formula & symmetry & case & functional & remark & result & experiment \\
\hline
rhombohedral GaInS$_3$ & R3c, rhombohedral & (11-20) surface, 12.7 Å slab & PBEsol+D3(BJ) & - & calculated energy band gap 1.42 eV & bulk GaInS3 (P61): band gap 2.73 eV (imaging spectroscopic ellipsometry) \\
zinc-blende CdS & F-43m & (110) surface, 10.5 Å film & PBE & - & EA 4.42 eV & CdS (P63mc): electron affinity 4.5 eV \\
Ge3Si3N8 & P-6 & Ga substituting for Si, 1 in 6 & PET-OMat-S (machine-learned potential) & - & substitutional energy 2.98 eV & - \\
monoclinic copper germanium sulphide & Cc, monoclinic & - & PBEsol & - & cell volume per atom 18.1 Å3/atom & - \\
rhombohedral AlInO$_3$ & R3m, rhombohedral & - & PBEsol & - & shear modulus (VRH average) 88.57 GPa; polycrystalline Young's modulus (Hill) 231.1 GPa; c$_{11}$ 302.9 GPa; c$_{12}$ 156.4 GPa; c$_{13}$ 132.1 GPa & - \\
hexagonal-diamond Ge & P63/mmc & (0001) surface, 13.4 Å film, hydrogen-capped & HSE06 & - & calculated energy band gap 0.60 eV & - \\
orthorhombic ordered Hf$_{0.25}$Ti$_{0.75}$O$_2$ & Immm, orthorhombic & neutral V$_{O}$ center (site 1 of 3), 36-atom cell, chemical potentials of the pure elements & MACE-MPA-0+D3(BJ) (machine-learned potential) & - & energy of formation 4.98 eV & - \\
orthorhombic BiBaO$_2$Cl & Cmcm, orthorhombic & (100) surface, 11.6 Å slab & PBEsol+D3(BJ) & doubtful: it includes the strain energy of another functional's geometry & specific surface energy 1.20 J m⁻² & - \\
rhombohedral ordered Ga$_{0.5}$Al$_{0.5}$P & R3m, rhombohedral & (11-20) surface, 7.8 Å slab & PBEsol & - & ionization energy 5.61 eV & - \\
monoclinic ordered ZnS$_{0.5}$Se$_{0.5}$ & Cm, monoclinic & (010) surface, 3.9 Å slab & LDA & - & ionization energy 6.27 eV & - \\
hexagonal SnCu$_3$ & P6$_3$/mmc, hexagonal & Pb$_{Sn}$ center, doped with 25% lead & PBEsol+D3(BJ) & - & electronic DOS in a window of about ±0.4 eV centered on the Fermi energy 0.289 states/eV per atom & - \\
zinc-blende BP & F-43m & - & PBEsol+D3 & - & calculated energy band gap 1.17 eV & band gap 2.0 eV (adamantine, 300 K) \\
monoclinic ordered GaSe$_{0.75}$S$_{0.25}$ & Cm, monoclinic & two-dimensional structure, number of layers: 2 & LDA & doubtful & ionization energy 5.49 eV & - \\
zinc-blende Si$_{0.5}$Ge$_{0.5}$ & - & - & GFN1-xTB (tight binding) & - & longitudinal sound velocity v$_l$ (polycrystalline) 5.961 km/s; transverse sound velocity v$_t$ of the polycrystalline aggregate 3.288 km/s; elastic-constant Debye temperature T$_D$ 382.8 K & - \\
hexagonal ordered GaSe$_{0.5}$S$_{0.5}$ & P-6m2, hexagonal & neutral Ga$_{i}$ center, calculated in a cell of 32 atoms & rev-vdW-DF2 & - & calculated max. energy gap near E$_F$ 0.954 eV; calculated ε(lowest unoccupied) − ε(highest occupied) 0.000 eV & - \\
monoclinic SnTiSSe$_3$ & Pm, monoclinic & As$_{Se}$ center (site 1 of 3), doped with 16.7% arsenic & r²SCAN+D3(BJ) & - & electronic DOS in a window of about ±0.4 eV centered on the Fermi energy 0.269 states/eV per atom & - \\
3R-molybdenum(IV) sulfide & - & two-dimensional structure, 1 monolayer & vdW-DF2 & - & hole eff. mass (directional harmonic avg.) 2.328 m0 & - \\
orthorhombic NbTaAl$_2$O$_8$ & Pnc2, orthorhombic & - & r2SCAN & - & a 4.759 Å; lattice parameter b 4.476 Å; unit-cell parameter c 11.29 Å & - \\
Ru2CoCuAl2 & Cmmm & (100) surface, 4.1 Å film & PBE & - & magnetic moment per atom 0.48 μB per atom & - \\
monoclinic ordered Ge$_{0.75}$Si$_{0.25}$O$_2$ & C2, monoclinic & neutral Ge$_{i}$ center, calculated in a cell of 24 atoms & PBE & - & largest atomic shift in the host crystal 1.650 Å & - \\
ilmenite sodium metaantimonate & R-3, rhombohedral & - & PBE & - & largest normal-mode wavenumber at the simulation cell's Brillouin-zone center 620.7 cm-1 & - \\
monoclinic zirconium orthosilicate & P2, monoclinic & - & HSE06@PBE & - & calculated energy band gap 6.69 eV & ZrSiO4 (amorphous): band gap 6.0 eV \\
trigonal Na$_2$BaS$_2$ & P-3m1, trigonal & neutral V$_{Na}$ center, calculated in a cell of 30 atoms & PBEsol & doubtful & net spin magnetic moment per cell 0.301 Bohr magnetons; maximum local spin moment 0.021 Bohr magnetons & - \\
tetragonal AlNiRuTa & P4mm, tetragonal & (110) surface, 4.2 Å slab & PBEsol & - & specific surface energy 2.11 J m⁻² & - \\
α-lead monoxide & P4/nmm, tetragonal & two-dimensional structure, number of layers: 2 & LDA & - & EA 2.60 eV & - \\
orthorhombic Co$_2$PdPt & Pmmm, orthorhombic & (110) surface, 8.7 Å slab & WC & - & magnetic moment per atom 1.16 μB per atom & - \\
L12 Co$_3$Ta & - & (111) surface, 4.1 Å slab & MS2 & - & electronic DOS in a window of about ±0.2 eV centered on the Fermi energy 1.382 states/eV per atom & - \\
tetragonal lithium indate & I4$_1$/amd, tetragonal & (100) surface, 6.5 Å slab & HSE06@PBE & - & calculated smallest direct gap 3.524 eV & - \\
CdI2-type MgI2 & P-3m1 & sheet, 2 layers & HSE06@PBE & - & EA 2.40 eV & - \\
fcc platinum & - & - & SevenNet-0 (machine-learned potential) & - & cell volume per atom 15.8 Å3/atom & volume 15.09 Å³/atom (diffraction) \\
GaS & P-6m2 & - & LDA & - & calculated smallest direct gap 1.623 eV & GaS (P63/mmc): smallest direct gap 2.92 eV (modulated reflectance at room temperature) \\
CuAu-ordered GaAs$_{0.5}$P$_{0.5}$ & P-4m2, tetragonal & - & HSE06@PBE & - & calculated energy band gap 1.57 eV & GaAs0.5P0.5 (alloy, F-43m): band gap 2.05 eV \\